When BeSe (F-43m) is measured, the band gap is 4.3 eV (adamantine, 300 K). B3 BeSe was studied in r2SCAN+D3(BJ), where its calculated band gap equals 3.13 eV.
Within HSE06, FrRb2Ag3As2 (R-3m) (on the lattice of FrRb2Ag3Sb2) is found to have a calculated band gap of 1.53 eV.
ZrTiTa4Mo6 (C2/m, no. 12) (pressure: 5 GPa) was studied in PET-OMat-S (machine-learned potential) (remark: without LO-TO splitting), where its highest-frequency Γ mode without LO–TO splitting equals 254 cm-1.
Within HSE06+BSE, CaMgS2 (P4/mmm) (+3.6% biaxial strain in the (001) plane, other dimensions held) is found to have a real part of the complex refractive index at 589 nm with excitonic effects of 2.608.
Within LDA, W3V (Fm-3m) is found to have a near-Fermi-level density of states (DOS, window half-width ≈ 0.2 eV) of 0.425 states/eV per atom, an average Fermi velocity of 7.553 10⁵ m/s, a ħω_p (directional average) of 7.471 eV and a direction-averaged resistivity scaling figure of merit (ρ0λ) of 8.053 10⁻¹⁶ Ω m².
Ca2PdAgP2 (P-6m2, no. 187) was studied in r2SCAN, where its average volume per atom equals 20.4 Å^3/atom.
La3In2 (Immm, no. 71) (biaxially strained by -3.6% in the (010) plane, cell otherwise fixed) was studied in r2SCAN+SOC, where its near-Fermi-level density of states (DOS, window half-width ≈ 0.2 eV) equals 0.689 states/eV per atom, its total energy per atom referenced to zero strain equals 26.65 meV per atom and its mean biaxial stress (tension positive) equals -3.978 GPa.
As measured, TiTe2 (P-3m1) has a volume of 26.76 Å³/atom (diffraction). TiTe2 (Fd-3m, no. 227) was studied in PBEsol, where its average volume per atom equals 26.2 Å^3/atom.
In4GaN4Sb (R3m, no. 160) was studied in r2SCAN (remark: doubtful), where its near-Fermi-level density of states (DOS, window half-width ≈ 0.2 eV) equals 0.105 states/eV per atom.
Mg5HgO6 (Amm2) was studied in PET-MAD-S 1.6+D3(BJ) (machine-learned potential) (remark: without LO-TO splitting), where its highest-frequency Γ mode without LO–TO splitting equals 648 cm-1.
Within revTPSS, YMnSi (P4/nmm) is found to have a near-Fermi-level density of states (DOS, window half-width ≈ 0.2 eV) of 0.679 states/eV per atom, a spin polarisation of the electronic states near the Fermi level of -46.50 % and a largest single-site spin moment (m_max) of 2.253 Bohr magnetons.
CdHg5S2Se4 (P1, no. 1) (+0.5% equibiaxial strain in (001)) was studied in r2SCAN+D3(BJ), where its total energy per atom referenced to zero strain equals 0.303 meV per atom and its mean biaxial stress (tension positive) equals 0.340 GPa.
LiSr2O6I (R-3) was studied in PBEsol+D3(BJ) (remark: without LO-TO splitting), where its highest-frequency Γ mode without LO–TO splitting equals 733 cm-1.
In2GaAsSb2 (P-4m2, no. 115) was studied in HSE06, where its calculated band gap equals 0.19 eV.
Within PET-OMat-S (machine-learned potential), Pb2HgSnTe4 (P4mm) is found to have an average volume per atom of 33.4 Å^3/atom.
Within r2SCAN, BeCd3Te3S (Cm, no. 8) (remark: without LO-TO splitting) is found to have a highest-frequency Γ mode without LO–TO splitting of 498 cm-1.